Computed values

DFT (r2SCAN) run on AuCuSc2 [P4/mmm, #123] finished: nearest-neighbour Sc–Au distance = 2.87 Å, nearest-neighbour Sc–Cu distance = 2.87 Å
DFT (r2SCAN) run on Au4Ag2Pd3 [C2/m, #12] finished: Re εr at 633 nm wavelength = -6.8, absorptive part ε2 of the complex permittivity for 633 nm light = 15
DFT (r2SCAN) run on ZnPdCoZr2 [P2_1/m, #11] finished: C44 = 55.1 GPa, C55 = 37.2 GPa, C66 = 45.4 GPa, C15 = -12.4 GPa, C25 = 0.9 GPa, C35 = 16.0 GPa
DFT (r2SCAN) run on In3Ir2Ca [Cmcm, #63] finished: ρλ figure of merit along the worst transport axis = 24.2 ×10⁻¹⁶ Ω m²
DFT (r2SCAN) run on SrGeSeO6 [P-31c, #163] finished: distance to the convex hull = 112 meV/atom, cohesive energy = 4.54 eV atom⁻¹, mass density = 4.91 g/cm³
r2SCAN+U run on Rb3PuP2O8 [C2/m, #12] finished: electron occupation of the 3p subshell per phosphorus atom = 1.1, barycentre of the filled part of the P 3p band referenced to the valence band edge Ev = -6.62 eV, electron occupation of the 2p subshell per oxygen atom = 5.0, barycentre of the filled part of the O 2p band referenced to the valence band edge Ev = -4.34 eV
hybrid DFT (HSE06) run on Fe4NiCuO8 [C2/m, #12] finished: calculated min. direct gap = 2.48 eV
DFT (r2SCAN) run on Hf2SrBa2O7 [I4/mmm, #139] finished: average QTAIM atomic volume of Ba = 23.9 Å3, average QTAIM atomic volume of Sr = 17.2 Å3, average QTAIM atomic volume of Hf = 9.6 Å3, average QTAIM atomic volume of O = 14.6 Å3
DFT (r2SCAN) run on Ni3Ca2Ge2 [C2/m, #12] finished: absorptive part of the interband relative permittivity at 3 eV = 8.9, absorptive part of the interband relative permittivity at 5 eV = 5.9
r2SCAN+rVV10 run on TaSn2Na3Se6 [C2/m, #12] finished: electron density-of-states effective mass = 4.0 m_e, effective conduction band density of states (300 K) = 2e+20 cm^-3, spacing of the two lowest CBs = 0.06 eV, hole effective mass mh* = 0.16 m_e, hole DOS mass mdh = 0.42 m_e, effective density of states for holes at T = 300 K = 6.9e+18 cm^-3
r2SCAN+rVV10 run on beta-SnSe finished: c-axis hole effective mass = 0.068 m_e, mh* along a = 0.12 m_e, hole mass along the b-axis = 0.48 m_e [measured: SnSe (orthorhombic Pnma (layered, black-phosphorus-like)): hole mass 0.2 m_e (Shubnikov-de Haas oscillations); SnSe (orthorhombic layered, Pnma): hole mass 0.24 m_e (along c, 77 K, ARPES)]
DFT (r2SCAN) run on CmWN3 [Ama2] finished: calculated fundamental gap including spin–orbit effects = 1.32 eV
DFT (r2SCAN) run on ScHfTi2As2 [I4mm] finished: density of states at the Fermi level = 0.41 per eV per atom
DFT (r2SCAN) run on Fe5Ni2Ir [I4/mmm] finished: magnitude of the Ni spin magnetic moment with spin-orbit coupling = 0.89 μB, magnitude of the Ir spin magnetic moment with spin-orbit coupling = 0.80 μB, total spin moment M_spin with spin–orbit coupling (SOC) = 17.26 μB per formula unit
DFT (r2SCAN) run on Mg2H3F [Cmcm, #63] finished: electron effective mass = 0.54 m_e
r2SCAN+rVV10 run on AgN2Br [Amm2, #38] finished: calculated electronic band gap = 2.37 eV